First-principles data

hexagonal Na3Sb (P63/mmc), +2% uniaxial strain along [1-100] by PET-OMat-S (machine-learned potential) -> energy relative to the unstrained cell 1.121 meV/atom, uniaxial stress, positive in tension 0.579 GPa
simple cubic tin by MACE-MPA-0 (machine-learned potential) -> volume 29.2 Å³/atom [measured: Sn (I41/amd): volume 27.05 Å³/atom (diffraction)]